DFT results

GaInSe2 (R3m, #160) by HSE06+D3 -> mean atomic volume 25.9 Å³ per atom
WBSe2S (P3m1, #156) by HSE06+D3 -> mean atomic volume 16.8 Å³ per atom
In2Au (R-3m, #166) by r²SCAN -> mean atomic volume 24.5 Å³ per atom; vs experimental value: In2Au (Fm-3m): volume 22.91 Å³/atom (diffraction)
Zr3HfN4 (Pm-3m, #221) by r²SCAN -> mean atomic volume 11.9 Å³ per atom
MnAuSn (F-43m) by r²SCAN -> mean atomic volume 21.3 Å³ per atom
Na4Ni2Si19 (P4232) by HSE -> mean atomic volume 17.8 Å³ per atom
W6BaO12 (R-3, #148) by r²SCAN -> mean atomic volume 12.6 Å³ per atom
Pd2RhTh (Pmma, #51), nonmagnetic calculation by r2SCAN+rVV10 -> mean atomic volume 17.8 Å³ per atom